First-principles data

DFT (r2SCAN) predicts that Sc2Se (Pnma) has a near-Fermi-level density of states (DOS, window half-width ≈ 0.4 eV) of 0.850 states/eV per atom.

rVV10 gives a nanosheet of InSbSe (Pm) (number of layers: 2) a harmonic average of the effective mass of holes over crystal directions of 1.409 mₑ.

vdW-DF-cx predicts that the CaLa2Pt2(100) surface (P4/mbm) (11.9 Å thick film) has a near-Fermi-level density of states (DOS, window half-width ≈ 0.2 eV) of 0.943 states/eV per atom.

DFT (r2SCAN) predicts that Ni2Cu3Al2In3 (Cm) has a mean atomic volume of 15.3 Å3/atom.

hybrid DFT (HSE06) gives Ti substituting for Mo in Mo3Ir (Pm-3n) (1 in 24) a near-Fermi-level density of states (DOS, window half-width ≈ 0.4 eV) of 0.790 states/eV per atom.

hybrid DFT (HSE06) gives the MgPb4S2Se3(11-20) surface (R3m) (8.3 Å thick film) (remark: doubtful: the cells may differ in a second way, such as a distortion that only some of them made, so their differences needn't come from the stated change) a mean nearest-neighbour (NN) spacing of 2.699 Å, a film thickness t from the outermost nuclear positions of 6.688 Å and a shortest interatomic distance of 2.463 Å.

hybrid DFT (HSE06) predicts that In replacing Si in HfPdSi (Pnma) (1 out of 8) has a calculated energy gap between occupied and unoccupied states of 0.000 eV.

hybrid DFT (HSE06) predicts that ZrTiN (C2/m) has a near-Fermi-level density of states (DOS, window half-width ≈ 0.4 eV) of 0.493 states/eV per atom.

DFT-PBEsol gives vanadium replacing Ta in Ta2N (P-31m) (1 out of 18) a substitution energy of 0.17 eV.

PET-OMAD-S (machine-learned potential) gives a neutral Ni vacancy (site 3 of 3) in MoNi7 (P-6m2) (24-atom cell, Mo-rich) a defect formation enthalpy ΔH_f of 1.76 eV.

DFT (r2SCAN) gives a neutral Zn vacancy (site 2 of 6) in Zn6S5Se (Pm) (24-site supercell, all Δμ = 0 relative to the elemental phases) a defect formation enthalpy ΔH_f of 4.22 eV.

DFT-PBEsol predicts that Ta replacing Zr (14-fold site) in Zr6FeSb2 (P31m) (1 out of 18) has a substitution energy of 0.44 eV.

hybrid DFT (HSE06) predicts that the Ti2V4W3(10-10) surface (P-3m1) (11.3 Å thick film) (remark: doubtful: it includes the strain energy of another functional's geometry) has an E_surf of 3.02 J/m^2.

hybrid DFT (HSE06) gives Ba replacing Cs (14-fold site) in Cs5CuAs2 (R-3m) (1 out of 20) a net spin magnetisation per cell of 1 Bohr magnetons and a maximum local spin moment of 0.090 Bohr magnetons.

DFT (r2SCAN) predicts that ScHfRuIr (Imm2) has a Debye temperature from elastic constants of 360.1 K.

DFT-PBEsol predicts that the Cs3Rb2CuSb2(11-20) surface (R-3m) (12.5 Å thick film) has an E_surf of 0.26 J/m^2.

MACE-MPA-0 (machine-learned potential) gives the (010) surface of CsAgS3 (C2/c) (12.9 Å film) an E_surf of 0.13 J/m^2.

DFT (r2SCAN) gives Co2NiCu (I-4m2) a near-Fermi-level density of states (DOS, window half-width ≈ 0.2 eV) of 0.828 states/eV per atom, an average Fermi velocity of 2.952 10⁵ m/s, a spin polarization near the Fermi level of -69.44 % and a maximum local spin moment of 1.992 Bohr magnetons.

BEEF-vdW gives the La2NiGa6(111) surface (Fm-3m) (5.1 Å thick film) (remark: doubtful: it includes the strain energy of another functional's geometry) an E_surf of 1.05 J/m^2.

Stillinger-Weber (force field) gives Hg2ZnTe3 (I-4m2) a bulk modulus K of 46 GPa.

CHGNet 0.3.0 (machine-learned potential) predicts that NiPdF10 (P-1) (remark: doubtful: it includes the strain energy of another functional's geometry) has a formation energy referenced to the C2/c phases of PdF5 and NiF5 of -18.05 meV atom⁻¹.

PET-MAD-S 1.6+D3(BJ) (machine-learned potential) predicts that a neutral Pd-on-P antisite in ScPdP (Pnma) (24-site supercell, all Δμ = 0 relative to the elemental phases) has a defect formation enthalpy ΔH_f of 2.35 eV.

HSE06+D3(BJ) gives Bi2OS2 (Cmme) a calculated widest DOS gap near the Fermi level E_F of 1.357 eV and a calculated energy gap between occupied and unoccupied states of 1.357 eV. In experiments on Bi2OS2 (P4/nmm), the optical gap is 0.99 eV (from a Tauc plot that assumes a direct transition, at an unstated temperature, by diffuse reflectance, on a powder).

LDA+U gives Co replacing Ni in Ca4NiO6 (R-3c) (1 out of 4) a net spin magnetisation per cell of 1 Bohr magnetons and a maximum local spin moment of 0.760 Bohr magnetons.